Calculated properties

- NdAlSi$_{2}$ (P$\bar{3}$m1, no. 164): HSE12 atomic volume 20.5 Å3/atom
- FePt$_{5}$ (P$\bar{6}$2m, no. 189), (10$\bar{1}$0) face, 4.1-Å-thick slab: r²SCAN N(E) within ~0.2 eV of E$_{F}$ 0.896 states/eV per atom, largest local spin magnetic moment μ$_{spin}$ 3.583 μB
- CsCuS (Cmcm, no. 63), (100) face, 5.3-Å-thick slab: r2SCAN+SOC EA 0.44 eV
- Fe3SnC (Pm-3m), In substituting for Sn, 1 in 8: GGA-PBEsol (remark: doubtful: the cells may be in different spin or electronic states, so their differences needn't come from the stated change) N(E) within ~0.4 eV of E$_{F}$ 1.093 states/eV per atom
- HfPt$_{2}$ (I4/mmm, no. 139), (110) face, 12.1-Å-thick slab: r²SCAN average nearest-neighbour interatomic distance 2.728 Å, film thickness (nucleus to nucleus) 9.564 Å, smallest interatomic separation 2.686 Å
- Zr$_{3}$N$_{2}$ (R$\bar{3}$c, no. 167), neutral N vacancy defect, 30-atom simulation cell: r²SCAN N(E) within ~0.4 eV of E$_{F}$ 0.536 states/eV per atom
- CsAuF6 (R-3), (11-20) surface, 4.0 Å film: r2SCAN+SOC (remark: doubtful: it includes the strain energy of another functional's geometry) surface energy γ 0.11 J m-2
- Au$_{3}$Ag$_{12}$Cu (P4/mmm, no. 123), substitutional Hg impurity at the Au site (site 1 of 2), on 1 of 6 sublattice sites: GGA-PBEsol ΔE$_{sub}$ 0.05 eV
- CoPt$_{3}$Ni$_{3}$ (Imm2, no. 44), (010) face, 3.6-Å-thick slab: SevenNet-0 (machine-learned potential) surface energy γ 1.82 J m-2
- CaPb$_{4}$S$_{5}$ (I4/m, no. 87), substitutional Ga impurity at the Pb site, on 1 of 12 sublattice sites: r²SCAN ΔE$_{sub}$ 1.22 eV
- C54 RuAl$_{2}$: r²SCAN unit-cell edge length a 4.707 Å, b 7.980 Å, cell parameter along the c axis 8.783 Å; vs experimental value: a = 8.011, b = 4.716, c = 8.788 Å (orthorhombic TiSi2 type, ceramic, powder XRD, on the paper's own axes)
- PdAgF$_{4}$ (C2/m, no. 12), (100) face, 7.1-Å-thick slab: GGA-PBEsol N(E) within ~0.2 eV of E$_{F}$ 0.243 states/eV per atom
- ScPtO$_{4}$ (P$\bar{1}$, no. 2): GGA-PBEsol atomic volume 12.0 Å3/atom
- Rb₂RuCl₄Br₂(100) surface (I4/mmm, no. 139), 7.1 Å film: r²SCAN magnetic moment 0.22 μB/atom
- orthorhombic magnesium tin nitride: r²SCAN (remark: doubtful: two programs disagree under PBEsol) ΔH$_{f}$ -0.50 eV atom⁻¹
- V3C2 (R-3c): GGA-PBEsol compression modulus 278 GPa